{"formula": "defect chalcopyrite In2ZnTe4", "xc": "MS2", "ΔHf [eV per atom]": -0.33}
{"formula": "tetragonal SnF4", "sg": "I4/mmm, tetragonal", "xc": "BEEF-vdW", "ΔHf [eV per atom]": -2.48, "experiment": "formation enthalpy -1188 kJ/mol (298.15 K)"}
{"formula": "orthorhombic AlGdO3", "xc": "r2SCANh", "ΔHf [eV per atom]": -3.60, "experiment": "formation enthalpy -1785 kJ/mol (perovskite, 298 K)"}
{"formula": "MgB4", "sg": "Pnma", "xc": "vdW-DF2", "ΔHf [eV per atom]": -0.15, "experiment": "formation enthalpy -25.1 kcal/mol, or -0.218 eV/atom (298 K, high-temperature equilibrium)"}
{"formula": "CaCu5-type LaNi5", "sg": "P6/mmm", "xc": "r2SCAN+D4", "ΔHf [eV per atom]": -0.22, "experiment": "formation enthalpy -161.4 kJ/mol (298 K, Al solution calorimetry)"}
{"formula": "trigonal N6H24Sb4S3O12F12", "sg": "P3, trigonal", "xc": "PBE+D3", "ΔHf [eV per atom]": -1.27}
{"formula": "gamma-PbCsI3", "xc": "vdW-DF2", "ΔHf [eV per atom]": -1.11, "experiment": "formation enthalpy -538.9 kJ/mol, or -1.117 eV/atom (solution calorimetry in DMSO)"}
{"formula": "orthorhombic Bi2Sr2O5", "sg": "Pnma, orthorhombic", "xc": "GGA-PBEsol", "ΔHf [eV per atom]": -2.01}
{"formula": "β-AlLi", "xc": "B3LYP", "ΔHf [eV per atom]": -0.33, "experiment": "formation enthalpy -48.1 kJ/mol (298 K)"}
{"formula": "stannite ZnCu2GeSe4", "xc": "r2SCAN+rVV10", "ΔHf [eV per atom]": -0.42}
{"formula": "K2Sn2S5", "sg": "C2/c", "xc": "r2SCANh", "ΔHf [eV per atom]": -0.92}
{"formula": "monoclinic In3CuK2Se6", "sg": "C2/c, monoclinic", "xc": "AM05", "ΔHf [eV per atom]": -0.73}
{"formula": "monoclinic NaAsS2", "sg": "P21/c, monoclinic", "xc": "optB88-vdW", "ΔHf [eV per atom]": -0.69}
{"formula": "orthorhombic CrCl2", "sg": "Pnnm, orthorhombic", "xc": "GGA-PBEsol", "ΔHf [eV per atom]": -0.92, "experiment": "formation enthalpy -395.4 kJ/mol (orthorhombic, 298 K)"}
{"formula": "ilmenite-type TiNiO3", "xc": "optB88-vdW", "ΔHf [eV per atom]": -2.34, "experiment": "formation enthalpy -1201 kJ/mol (298 K)"}
{"formula": "monoclinic OsGe2", "sg": "C2/m, monoclinic", "xc": "B3LYP", "ΔHf [eV per atom]": -0.02}
{"formula": "Heusler SnTiPd2", "sg": "Fm-3m, cubic", "xc": "HSE", "ΔHf [eV per atom]": -0.73}
{"formula": "weissbergite (TlSbS2)", "sg": "P-1, triclinic", "xc": "r2SCAN+rVV10", "ΔHf [eV per atom]": -0.42}
{"formula": "ErAu2", "sg": "I4/mmm", "xc": "rev-vdW-DF2", "ΔHf [eV per atom]": -0.93}
{"formula": "B2 YIr", "sg": "Pm-3m", "xc": "vdW-DF2", "ΔHf [eV per atom]": -1.04, "experiment": "formation enthalpy -132 kJ/mol (powder, direct synthesis calorimetry at 1473 K)"}
{"formula": "monoclinic Al4BaSe7", "sg": "Pc, monoclinic", "xc": "SCAN", "ΔHf [eV per atom]": -1.27}
{"formula": "cubic Laves phase Fe2Y", "xc": "rev-vdW-DF2", "ΔHf [eV per atom]": -0.10}
{"formula": "hexagonal Li3N", "sg": "P6/mmm, hexagonal", "xc": "PET-OMATPES (a learned potential that was trained on r2SCAN), at its own relaxed structure and not DFT's", "ΔHf [eV per atom]": -0.47, "experiment": "formation enthalpy -164 kJ/mol"}
{"formula": "low-temperature GeS2", "sg": "Fdd2, orthorhombic", "xc": "LAK", "ΔHf [eV per atom]": -0.41, "experiment": "GeS2 (P21/c): formation enthalpy -125 kJ/mol (at 298 K, by fluorine bomb calorimetry)"}